DFT results

## GeSb₂Te₄ in R3m, No. 160, isolated sheet, 2 layers
rev-vdW-DF2 results
remark: doubtful
work function: 5.29 eV

## FeB-type TiSi in Pnma, (100) surface, 9.8 Å film
r²SCAN results
density of states within about 0.2 eV of the Fermi level: 0.507 states/eV per atom

## SnGeSi₄ in Imm2, No. 44, (010) face, 4.0 Å film, hydrogen-capped
GGA-PBEsol results
electron affinity: 3.27 eV

## MgZn₂SeTe₂ in Imm2, No. 44
CHGNet 0.3.0 (machine-learned potential) results
volume: 28.8 Å³/atom

## SnS₂ in Fd-3m, No. 227, (001) face, 10.4 Å film
HSE06@PBE results
electron affinity: 4.82 eV
lab value: SnS2 (2H polytype, hexagonal layered, P-3m1): electron affinity = 4.16 eV (single crystal, (001) face, 300 K, IPES and XPS secondary electron cut-off)

## TaNbCN in R3m, neutral C vacancy, 28-atom cell
GGA-PBEsol results
density of states within about 0.4 eV of the Fermi level: 0.345 states/eV per atom

## Nb₂Cr₂CN in P4mm, No. 99
GGA-PBEsol results
lattice constant a: 3.039 Å
lattice constant c: 7.216 Å
density: 7.871 g/cm³
mean distance to the nearest neighbour: 2.040 Å
shortest distance between two atoms: 1.969 Å

## InGaS₃ in R32, No. 155, (10-10) face, 7.4 Å film
HSE06@PBE results
electron affinity: 4.79 eV

## ordered ZnS₀.₅Se₀.₅ in P3m1, No. 156, (11-20) face, 7.8 Å film
SevenNet-l3i5 (machine-learned potential) results
surface energy: 0.33 J/m2

## HfVO4 in P-421m
WC results
remark: doubtful: it includes the strain energy of another functional's geometry
energy of formation: -3.02 eV/atom

## Ge₂P₂Te in P-3m1, No. 164
PBE+D3(BJ) results
energy of formation: 0.10 eV/atom

## Mo₃Al in Immm, No. 71
EAM (force field) results
remark: without LO-TO splitting
top optical phonon: 315 cm-1

## ordered W₀.₅Mo₀.₅SeTe in P-6m2, No. 187, neutral Se monovacancy, under -0.75% of biaxial strain in the (0001) plane (on the ordered crystal's own axes), 24-atom cell
rev-vdW-DF2 results
mean outward shift of the defect site's first shell of neighbours: -0.035 Å
largest shift of a host atom: 0.040 Å

## Al₃N₂As in Imm2, No. 44, (100) face, 6.6 Å film
PBE+D3(BJ) results
ionization energy: 5.21 eV

## MgZn₂Se₃ in Imm2, No. 44, (010) face, 12.2 Å film
GGA-PBE results
ionization energy: 6.04 eV

## TaN, thin (11-20)-oriented layer, about 10 Å thick, with Mo for the outermost Ta
SCAN results
density of states within about 0.2 eV of the Fermi level: 0.451 states/eV per atom